Compound & Symmetry & System & experiment & Method & Remark & Result \\
\hline
r-boron nitride & R3m, #160 & -1% biaxial strain in the (0001) plane & - & DFT (LDA) & - & elastic strain energy 7.033 meV atom⁻¹; mean biaxial stress (tension positive) -12.31 GPa \\
In$_{2}$Ga$_{2}$Se$_{3}$Te & Cm, #8 & +2% biaxial strain in the (100) plane & - & HSE06+D3(BJ) & - & theoretical lowest direct bandgap 0.766 eV; elastic strain energy 6.554 meV atom⁻¹; mean biaxial stress (tension positive) 1.881 GPa \\
α-iron disilicide & - & +2% uniaxial strain along [001] & unstrained FeSi2 (P4/mmm): volume = 12.88 Å³/atom (diffraction) & PET-OMat-S (machine-learned potential) & - & average volume per atom 12.7 A^3/atom \\
4H-tin disulfide & - & -1.2% uniaxial strain along [11-20] & unstrained SnS2 (4-layer polytype, P63mc): band gap = 2.22 eV (optical absorption) & TASK & - & theoretical electronic band gap 2.06 eV \\
Al$_{3}$Ga$_{3}$P$_{4}$As$_{2}$ & P3m1, #156 & - & - & DFT (LDA) & - & hole eff. mass (directional harmonic avg.) 0.243 m₀ \\
Rb2AuBr & R-3m & - & - & RPA@r2SCAN & - & heat of formation -1.19 eV per atom \\
Zn$_{4}$InGaO$_{7}$ & P6$_{3}$/mmc, #194 & +1.2% biaxial strain in the (0001) plane & - & MACE-MPA-0 (machine-learned potential) & - & elastic strain energy 2.510 meV atom⁻¹; mean biaxial stress (tension positive) 2.655 GPa \\
RbKCaH$_{4}$ & I4mm, #107 & - & - & DFT-PBEsol & without LO-TO splitting & highest-frequency Γ mode without LO–TO splitting 1217 1/cm \\
RbKAu$_{2}$C$_{4}$ & I4/mmm, #139 & - & - & TM & - & average volume per atom 24.2 A^3/atom \\
TiTaNbAl$_{9}$ & Fmm2, #42 & - & - & r2SCAN+SOC & - & average volume per atom 15.7 A^3/atom \\
Ti$_{2}$Al$_{3}$ & C2/m, #12 & - & - & hybrid DFT (HSE06) & - & heat of formation -0.34 eV per atom \\
MgHg$_{2}$Zn$_{2}$Se$_{5}$ & I$\bar{4}$m2, #119 & - & - & PET-MAD-S 1.6 (machine-learned potential) & - & heat of formation -0.73 eV per atom \\
Zr2SSe2Te & Cm & -1.5% uniaxial strain along [010] & - & rVV10 & - & theoretical electronic band gap 0.00 eV \\
Mg2TaCu & I4/mmm & - & - & r2SCAN+SOC & - & density of states within about 0.2 eV of the Fermi energy 0.558 states/eV per atom \\
AuAg2Sn & P4/mmm & - & - & DFT (r2SCAN) & - & average volume per atom 18.9 A^3/atom \\
Zr4BN3 & Pm-3m & - & - & DFT-PBEsol & - & dimensionless electron–phonon coupling λ$_{el}$-ph 0.526; electron mean free path (EMFP) at 300 K 6.976 nm \\
K6B2SbAsP2 & P1 & - & - & DFT (r2SCAN) & - & average electron effective mass 0.72 m₀ \\
Na$_{2}$TlTaSe$_{4}$ & I$\bar{4}$2m, #121 & - & - & MACE-MPA-0 (machine-learned potential) & - & heat of formation -0.87 eV per atom \\
Be$_{4}$Si$_{3}$CN$_{8}$ & C2, #5 & -2.4% uniaxial strain along [001] & - & hybrid DFT (HSE06) & - & theoretical electronic band gap 4.96 eV \\
zinc oxide (ZnO) & P6$_{3}$/m, #176 & - & ZnO (P63mc): band gap = 3.37 eV (powder, 10 K, photoluminescence) & GAM & - & theoretical electronic band gap 1.22 eV \\
InCu2Sn4 & R-3m & - & - & DFT (r2SCAN) & - & lattice constant a 4.468 Å; lattice constant c 27.89 Å; theoretical density 7.405 g/cm^3; avg. NN distance r$_{NN}$ 2.753 Å; shortest In–neighbor distance in the first coordination shell 2.789 Å; first-shell In bond distance (max.) 3.112 Å \\
SnSi2 & I-4m2 & - & - & DFT (LDA) & - & theoretical electronic band gap 0.15 eV \\
WPt2Cu & P4/mmm & - & - & DFT (r2SCAN) & - & heat of formation -0.27 eV per atom \\
Y2HfTiN2O4 & C2 & - & - & MACE-MPA-0 (machine-learned potential) & - & heat of formation -2.84 eV per atom \\